Simulation summary

GGA-PBEsol run on monoclinic Lu2Ac2Te5S [Cm], (010) in-plane biaxial strain of -0.8% finished: calculated band gap = 0.00 eV
HSE run on CuPt-ordered GaInP2 [R3m], (10-10) in-plane biaxial strain of +1% finished: calculated band gap = 1.38 eV; vs experiment: unstrained Ga0.5In0.5P (CuPt-ordered, R3m): band gap = 1.85 eV (298 K, ordered alloy, smallest gap observed)
r²SCAN+D3(BJ)-ATM run on orthorhombic ZnSr2O3 [Pnma] finished: calculated band gap = 3.35 eV
DSH run on trigonal Zr3SSe5 [P3m1], (0001) in-plane biaxial strain of +1% finished: calculated band gap = 1.22 eV
GGA-PBEsol run on trigonal Zn4HgCdS6 [P3m1] finished: calculated band gap = 0.75 eV
HSE run on rhombohedral IrBa [R-3m], under 8 GPa finished: calculated band gap = 0.00 eV
HSE run on monoclinic Al2In2As3Sb [Cm] finished: calculated band gap = 1.08 eV
HSE run on orthorhombic Ga2InP3 [Cmc2_1], (100) in-plane biaxial strain of +1.2% finished: calculated band gap = 1.92 eV
r²SCAN run on rhombohedral ZnHg3MgTe5 [R3m], under 1.5 GPa finished: calculated band gap = 0.28 eV
GGA-PBEsol run on Sr2AuAs [Fm-3m], on the lattice of Ba2AuAs finished: calculated band gap = 0.51 eV
HSE run on triclinic PbCuAsO4 [P-1], (001) in-plane biaxial strain of -1.5% finished: calculated band gap = 3.36 eV
HISS+SOC run on orthorhombic SnSrS2 [Pmc2_1] finished: calculated band gap = 0.63 eV
HSE run on trigonal InScN2 [P3m1], -4.5% uniaxial strain parallel to [1-100] finished: calculated band gap = 2.28 eV
HISS run on tetragonal AuRaSF [P4/nmm] finished: calculated band gap = 1.63 eV
HISS run on RbBrF2 [R-3m], -1.5% biaxial strain in the (0001) plane finished: calculated band gap = 5.45 eV
evGW@r²SCAN run on orthorhombic AlSc2N3 [Immm], under 10 GPa finished: calculated band gap = 1.82 eV
GGA-PBEsol run on monoclinic MnHg2CdS4 [Cm] (remark: not the ground state) finished: calculated band gap = 0.00 eV
HSE run on tetragonal Ir6RuV [P4/mmm] finished: calculated band gap = 0.00 eV
evGW0@r²SCAN run on monoclinic HgCdZn2S3Se [Pm] finished: calculated band gap = 1.63 eV
HSE run on trigonal Sc3Te2Se [P-3m1], ε = -4.5% along [0001], all other strain components zero finished: calculated band gap = 0.00 eV
r²SCAN run on Nb2CSi [P63/mmc] finished: calculated band gap = 0.00 eV
LDA run on tetragonal Cu2Ti3Hf [P4mm] finished: calculated band gap = 0.00 eV
MGGAC run on SrAl2O4 [C2], +1.5% biaxial strain in the (010) plane, other dimensions held finished: calculated band gap = 5.07 eV; vs experiment: unstrained SrAl2O4 (P21): optical gap = 6.5 eV (onset of fundamental absorption in VUV spectra)
rVV10 run on monoclinic Sn7GeAs8Se8 [P2], under 1 GPa finished: calculated band gap = 0.78 eV